Calculated properties

We ran rev-vdW-DF2 on triclinic Al4 Br1 Cl1 I2 Se4 [P1] (remark: doubtful: it relaxed to a cell whose proportions differ from the given one's by over 8%) and found that its average volume per atom is 29.8 Å^3/atom. When monoclinic Ag4 Nb1 [C2/m] (using the VAg4 cell parameters) is calculated with BLYP, the calculated energy gap is 0.00 eV. We ran HSE06 on monoclinic In1 O8 P2 Ta1 [C2/m] and found that its a-axis lattice constant is 8.750 Å, its lattice constant b is 5.226 Å, its length of lattice vector c is 8.644 Å, its density is 4.081 g/cc, its avg. NN distance r_NN is 1.667 Å and its β (conventional cell) is 89.60 °. When tetragonal Ag1 Se2 Y1 [P-421m] is calculated with HSE06, the calculated energy gap is 1.88 eV. When orthorhombic Lu2 N3 O1 Ta1 [Immm] is calculated with r²SCAN, the calculated energy gap is 0.55 eV. When orthorhombic C12H14Ru [P212121] (at 3 gigapascals) is calculated with r2SCAN+D3(BJ) (remark: without LO-TO splitting), the ω_max(Γ) is 3234 1/cm. We ran revTPSS on MnSi [Pm-3m] and found that its average volume per atom is 10.5 Å^3/atom. In experiments on MnSi (P213), the volume is 11.82 Å³/atom (diffraction). When tetragonal K4 N8 Nb3 Ta1 [P-4] is calculated with PBEsol, the calculated energy gap is 2.26 eV. We ran r²SCAN on orthorhombic Ni3 Ru5 [Cmmm] (using the Co5Ni3 cell parameters) and found that its avg. NN distance r_NN is 2.449 Å and its average Ru-site bond length (12 nearest neighbors) is 2.471 Å. We ran PET-OMat-S (machine-learned potential) on Mn3SiTe4 [I-42m] (remark: not the ground state) and found that its average volume per atom is 31.8 Å^3/atom. We ran HSE06 on orthorhombic Ba1 Na1 Te3 Y1 [Cmcm] (using the BaYAgTe3 cell parameters) and found that its calculated E_g (direct) is 1.659 eV. We ran r²SCAN on tetragonal thallium indium diselenide [I4/mcm] and found that its average volume per atom is 28.9 Å^3/atom. Experimentally, it has a volume of 27.90 Å³/atom (diffraction).